DFT-LDA gives an atomically thin sheet of Fe₂AsCl (space group P4mm) (1 ML) a DOS within ~0.2 eV of EF of 0.457 states/eV per atom, a near-EF spin polarization of 48.46 % and a largest local magnetic moment (spin contribution) of 2.331 μ_B. GGA-PBEsol predicts that the (100) surface of Pb4TeSSe2 (space group I4/mmm) (15.4 Å film) has an electron affinity χ of 3.98 eV. SevenNet-0 (machine-learned potential) predicts that an Au_Mn center in L12 MnPt₃ (substitution level 1/8) has an energy of substitution of 1.64 eV. BLYP predicts that TlGaTe₂ (space group I4/mcm) (remark: doubtful: it includes the strain energy of another functional's geometry) has a ΔEf of -0.36 eV per atom. GGA-PBEsol gives a V_Si (q = 0) center (site 2 of 2) in NbSiC₂ (space group P3m1) (32-atom supercell) an average outward displacement of the defect's nearest neighbors of 0.297 Å and a maximum host-atom displacement Δr_max of 0.304 Å. GGA-PBEsol predicts that a (100) slab of NbNiAl₂ (space group I4̄m2) (7.5 Å thick film) has a DOS within ~0.2 eV of EF of 0.894 states/eV per atom. rev-vdW-DF2 gives BAs (space group P3m1) a me* of 0.33 m₀. rev-vdW-DF2 predicts that a (100) slab of tetragonal SrTiO₃ (space group I4/mcm) (5.5 Å thick film) has a calculated band gap of 3.14 eV. When bulk SrTiO3 (I4/mcm) is measured, the band gap is 3.2 eV (single crystal, 4.2 K, spectroscopic ellipsometry). GGA-PBE predicts that AgAl (space group Pmmn) (at a (010) biaxial strain of -1.2%) has a cell length a of 3.062 Å, a unit-cell parameter b of 3.981 Å and a unit-cell edge length c of 5.463 Å. r2SCAN meta-GGA predicts that TaPbS₂ (space group P6₃/mmc) has a DOS within ~0.4 eV of EF of 0.305 states/eV per atom. r2SCAN meta-GGA predicts that a H_N center (site 1 of 2) in Hf₂CN (space group P2/m) (substitution level 1/6) has a DOS within ~0.4 eV of EF of 0.212 states/eV per atom. PET-OMat-S (machine-learned potential) predicts that a (101) slab of MnFe (space group P4/mmm) (11.9 Å thick film) has an E_surf of 2.51 J m⁻². PBE+D3 predicts that the (11-20) surface of MgZn3O4 (space group P3m1) (8.1 Å film) has an electron affinity χ of 4.21 eV. PET-OMat-S+D3(BJ) (machine-learned potential) gives Se (space group P3121) a cell volume per atom of 25.3 Å^3/atom. When Se (P3121) is measured, the volume is 27.10 Å³/atom (diffraction). GGA-PBEsol predicts that a (001) slab of PtGe₂ (space group Pnnm) (5.8 Å thick film) has an E_surf of 1.12 J m⁻². DFT-LDA predicts that a (010) slab of Zn₂SiO₄ (space group Pbam) (4.7 Å thick film) has an electron affinity χ of 3.25 eV.